First-principles data

In the lab, CO2 (solid, Pa-3) at ambient pressure shows a density of 1.56 g/cm³ (solid). At the r2SCAN+rVV10 level, CO2 phase III (under 6 GPa) shows an a-axis length of 4.798 Å, a cell length b of 4.382 Å, a length of lattice vector c of 6.084 Å, a calculated density of 2.285 g/cm³, an average distance from each atom to its closest neighbor of 1.157 Å and a shortest C–X distance (X any atom) of 1.157 Å.
At the r2SCAN meta-GGA level, Y4PtGa3 intermetallic in Imm2 (under 0.5 GPa) shows an a-axis length of 3.957 Å, a cell length b of 4.330 Å, a length of lattice vector c of 21.76 Å, a calculated density of 6.770 g/cm³, an average distance from each atom to its closest neighbor of 2.832 Å and a shortest Pt nearest-neighbour distance of 2.776 Å.
According to r2SCAN meta-GGA, Ba6Sr5CaMg4 intermetallic in C2/m (-1% biaxial strain parallel to (010)) has an a-axis length of 8.411 Å, a cell length b of 22.16 Å, a length of lattice vector c of 8.411 Å, a calculated density of 2.965 g/cm³, an average distance from each atom to its closest neighbor of 3.784 Å and a shortest Mg nearest-neighbour distance of 3.624 Å.
At the r2SCAN meta-GGA level, MgScTi4Ni6 intermetallic in I4/mmm (-1.6% strain applied along the [110] axis) shows an a-axis length of 4.260 Å, a length of lattice vector c of 18.45 Å, a calculated density of 6.080 g/cm³, an average distance from each atom to its closest neighbor of 2.546 Å, a shortest Ni nearest-neighbour distance of 2.460 Å and a first-shell Ni bond distance (max.) of 3.051 Å.
According to r2SCAN meta-GGA, RbGeBi in P63mc has an a-axis length of 4.314 Å, a length of lattice vector c of 13.53 Å, a calculated density of 5.591 g/cm³ and an average distance from each atom to its closest neighbor of 3.081 Å.
Experiment gives NiFe2Se4 (C2/m) b = 3.54 Å (X-ray diffraction, on the paper's own axes). According to r2SCAN meta-GGA, the nickel iron selenide NiFe2Se4 in C2/m (remark: doubtful) has an a-axis length of 12.91 Å, a cell length b of 3.514 Å, a length of lattice vector c of 6.246 Å, a calculated density of 6.492 g/cm³, an average distance from each atom to its closest neighbor of 2.473 Å and an interaxial angle β in the conventional cell of 118.6 °.
At the HSE06 hybrid DFT level, the sodium strontium rhodium fluoride NaSrRhF6 in P312 (+2.4% biaxial strain parallel to (0001)) shows an a-axis length of 5.679 Å, a length of lattice vector c of 4.996 Å, a calculated density of 3.898 g/cm³, an average distance from each atom to its closest neighbor of 2.073 Å, a shortest Rh nearest-neighbour distance of 1.985 Å and a first-shell Rh bond distance (max.) of 1.985 Å.
According to PBE+U, the indium iron titanium oxide InFeTiO5 in P-1 has an a-axis length of 5.062 Å, a cell length b of 5.856 Å and a length of lattice vector c of 7.028 Å.
At the GGA-PBEsol level, CoFe3Ni4 intermetallic in P4/mmm shows an a-axis length of 2.452 Å, a length of lattice vector c of 14.18 Å, a calculated density of 8.986 g/cm³, an average distance from each atom to its closest neighbor of 2.452 Å, a shortest Fe nearest-neighbour distance of 2.452 Å and a first-shell Fe bond distance (max.) of 2.497 Å.
At the r2SCAN meta-GGA level, Ru2GeSi in P21 (-1.2% biaxial strain in the (010) plane) shows an a-axis length of 4.719 Å, a cell length b of 4.852 Å, a length of lattice vector c of 4.737 Å, a calculated density of 9.276 g/cm³, an average distance from each atom to its closest neighbor of 2.406 Å and a shortest Ru nearest-neighbour distance of 2.394 Å.
At the r2SCAN meta-GGA level, HgB2GeO6 in R-3 shows an a-axis length of 4.744 Å, a length of lattice vector c of 15.54 Å, a calculated density of 6.430 g/cm³, an average distance from each atom to its closest neighbor of 1.530 Å, a shortest O nearest-neighbour distance of 1.377 Å and a first-shell O bond distance (max.) of 1.377 Å.
At the r2SCAN meta-GGA level, Pd4Cu3Sn2 intermetallic in C2/m (+1% biaxial strain parallel to (100)) shows an a-axis length of 8.185 Å, a cell length b of 4.118 Å, a length of lattice vector c of 8.282 Å, a calculated density of 10.40 g/cm³, an average distance from each atom to its closest neighbor of 2.650 Å and a shortest Sn nearest-neighbour distance of 2.680 Å.